DFT results

Calculations on Li₂NiSi (F-43m, #216) (compare: mixture) with DFT-LDA yield a V_LDA of 10.77 Å^3/atom and a LDA-calculated formation enthalpy ΔHf at 0 K of -0.435 eV/atom.
Calculations on HfN₂ (hafnium dinitride) (Pa-3, #205) with r2SCAN meta-GGA yield a shear modulus μ of 116 GPa and a Young's modulus of 302 GPa.
Calculations on LiTaIrAl (F-43m) (temperature: 300) with Boltzmann equation in the hybrid HSE06 yield an average lattice thermal conductivity at 300 K from the Boltzmann transport equation (HSE06) of 41.25 W m-1 K-1, a lattice thermal conductivity along the least conductive direction at 300 K (BTE, HSE06) of 41.25 W m-1 K-1, a ratio of κL along the most conductive direction to that along the least conductive at 300 K (Boltzmann transport, HSE06) of 1.00, an average frequency-normalised phonon broadening at 300 K at the HSE06 level of 0.4 % and a coherence fraction κC/κL at 300 K (HSE06, BTE) of 0.57 %.
Experiment gives Be2SiO4 (R-3) a volume of 8.82 Å³/atom (diffraction). With r2SCAN meta-GGA, we obtain for Be2SiO4 (R-3) an atomic volume of 8.8 Å^3/atom.
Calculations on the (110) surface of RhCuAl2 (Fm-3m) with r2SCAN meta-GGA yield a surface formation energy of 1.48 J/m².
With r2SCAN meta-GGA, we obtain for ZnGeF₆ (zinc hexafluorogermanate) (Fm-3m, #225) a formation enthalpy of -2.62 eV/atom.
With r2SCAN, Reuss's bound at 300 K, we obtain for VO (vanadium monoxide) (Pmmn, #59) a bulk modulus in the Reuss approximation at T = 300 K from the r2SCAN meta-GGA of 177.6 GPa.
Calculations on the (10-10) surface of Bi2PTe3Br3 (P31m) with r2SCAN+rVV10 yield a surface formation energy of 0.52 J/m².